First-principles data

* Ba2Ga(OH)7 (C2/c, no. 15): r2SCAN meta-GGA cell volume per atom 10.9 Å³/atom
* Ti5NiSn2 (Pm, no. 6): r2SCAN meta-GGA cell volume per atom 17.2 Å³/atom
* HfCoIrGa (F-43m, no. 216): r2SCAN meta-GGA cell volume per atom 14.8 Å³/atom
* Ca4RuIn (C2/c, no. 15): r2SCAN meta-GGA cell volume per atom 28.9 Å³/atom
* Cu2CoGaO4 (P-3m1, no. 164): r2SCAN+U cell volume per atom 10.3 Å³/atom
* Cs2MgHf2Te6 (C2/m): r2SCAN+rVV10 cell volume per atom 37.3 Å³/atom
* CaSc5Zn6 (Immm, no. 71): r2SCAN meta-GGA cell volume per atom 19.2 Å³/atom
* YScAg4 (C2/m, no. 12): r2SCAN meta-GGA cell volume per atom 19.9 Å³/atom
* BaH2Cl4 (Fddd, no. 70): r2SCAN+rVV10 cell volume per atom 24.8 Å³/atom
* La2Zn2O5 (Pnma, no. 62): r2SCAN meta-GGA cell volume per atom 13.9 Å³/atom
* CrTi3Se8 (R-3m): r2SCAN+rVV10 cell volume per atom 22.2 Å³/atom
* CsCl-type DyMg: r2SCAN meta-GGA cell volume per atom 27.2 Å³/atom [observed: volume 27.13 Å³/atom (diffraction)]